First-principles data

At the HSE06 hybrid DFT level, ordered Ga₀.₅Al₁.₅O₃ (No. 141) shows a computed band gap of 4.95 eV. Experiment gives Ga0.5Al1.5O3 (alloy, R-3c) a band gap of 7.88 eV (film, XPS energy-loss onset).
At the r²SCAN+rVV10 level, ZnInF3 (Pm-3m) shows a magnetization M of 0.00 Bohr magnetons per atom.